Simulation summary

LaMnPO (P4/nmm), at 4 GPa
functional: DFT (PBEsol)
remark: doubtful
volume: 16 Å³ per atom

KMgNdHg (F-43m)
functional: DFT (PBEsol)
density: 5.537 g/cm³
mean distance to the nearest neighbour: 3.413 Å
lattice constant a: 7.882 Å
mean distance from the K site to its 8 nearest neighbours: 3.413 Å

Fe2Co3Pt3 (P-4m2)
functional: DFT (PBEsol)
lattice constant a: 3.693 Å
lattice constant c: 7.379 Å
density: 14.41 g/cm³
mean distance to the nearest neighbour: 2.569 Å
shortest distance from Fe to its first shell of neighbours: 2.554 Å
longest distance from Fe to its first shell of neighbours: 2.668 Å

AlRhCu2 (P4/mmm)
functional: SevenNet-l3i5 (machine-learned potential)
shear modulus (Hill average): 45.82 GPa
Young's modulus (Hill average): 125.2 GPa
Poisson's ratio (Hill average): 0.367
longitudinal speed of sound in a polycrystal: 5.164 km/s
transverse speed of sound in a polycrystal: 2.370 km/s
elastic Debye temperature: 337.5 K

ordered Si0.375Ge0.625 (Pmm2), biaxially strained by -1.5% in the (100) plane
functional: Tersoff (force field)
remark: without LO-TO splitting
highest zone-center phonon: 518 cm⁻¹

2H-SiC, initial structure: wurtzite
functional: revTPSS
remark: doubtful: it includes the strain energy of another functional's geometry
energy relative to the Imm2 structure: -371.8 meV/atom

KTaO3 (Pm-3m), biaxially strained by +0.8% in the (111) plane
functional: MACE-MPA-0 (machine-learned potential)
remark: without LO-TO splitting
highest zone-center phonon: 479 cm⁻¹
experiment: unstrained KTaO3 (Pm-3m): highest zone-centre phonon = 543 cm⁻¹ (powder, 300 K, infrared reflectivity)

CoPd2NiGe4 (Pm)
functional: MACE-MPA-0 (machine-learned potential)
volume: 15 Å³ per atom

cubic SrVO3 (Pm-3m), at 12 GPa
functional: r2SCAN meta-GGA
remark: doubtful
magnetic moment: 0.2 μB per atom

ScPb2BiO6 (Fm-3m), cell parameters taken from ScPb2SbO6
functional: DFT-LDA
theoretical smallest direct gap: 1.949 eV

Hf3ZrS5Se3 (Pm), uniaxial [100] strain of +3%
functional: PBE+D3(BJ)
theoretical band gap: 0.5 eV

CdSc2Te4 (I-4)
functional: DFT (PBE)
electron effective mass: 0.53 electron masses

GeBi2Te4, 2D sheet, +0.8% in-plane uniaxial strain perpendicular to the shortest lattice vector
functional: DFT (PBE)
electron affinity: 4.3 eV

ScGe2SbTe5 (P3m1)
functional: HSE03
theoretical smallest direct gap: 0.589 eV

AgNiAl2 (R3m)
functional: DFT (PBE)
density: 6.071 g/cm³
mean distance to the nearest neighbour: 2.599 Å
lattice constant a: 2.853 Å
lattice constant c: 25.66 Å
mean distance from the Ni site to its 12 nearest neighbours: 2.720 Å

GeC (Cm), +2.4% uniaxial strain along [010], other dimensions held
functional: PET-OMAD-S (machine-learned potential)
energy relative to the unstrained cell: 6.607 meV/atom
uniaxial stress, positive in tension: 6.823 GPa

Al2NP (P3m1)
functional: DFT-LDA
density of states within about 0.4 eV of the Fermi level: 0.163 states/eV per atom

Cd4P6ICl (C2), +1.6% biaxial strain in the (010) plane
functional: DFT (PBE)
hole mass (harmonic mean over directions): 0.555 m_e
energy relative to the unstrained cell: 2.336 meV/atom
mean in-plane stress, positive in tension: 1.103 GPa

ScBiFe2O6 (R3)
functional: RPBE
density of states within about 0.2 eV of the Fermi level: 0.504 states/eV per atom
spin polarisation near the Fermi level: -99.97 %
largest spin moment on one atom: 3.615 μB

alpha-Si3N4, biaxially strained by +2.4% in the (0001) plane
functional: DFT (PBE)
remark: doubtful
energy relative to the unstrained cell: 17.48 meV/atom

GeHfO4 (P63mc)
functional: DFT (PBEsol)
mean electronic relative permittivity: 2.319
long-wavelength refractive index (mean over directions): 1.523
birefringence (extraordinary less ordinary index): 0.002

Mg3Cd2O5 (I4/mmm), -1.2% biaxial strain in the (100) plane
functional: DFT (PBE)
remark: doubtful
hole mass (harmonic mean over directions): 0.682 m_e

Nb3MoCo8 (P-4m2), at 3 GPa
functional: DFT (PBE)
volume: 12 Å³ per atom

ordered WSe1.25Te0.75 (P3m1)
functional: PBE+D3(BJ)
electron effective mass: 0.48 electron masses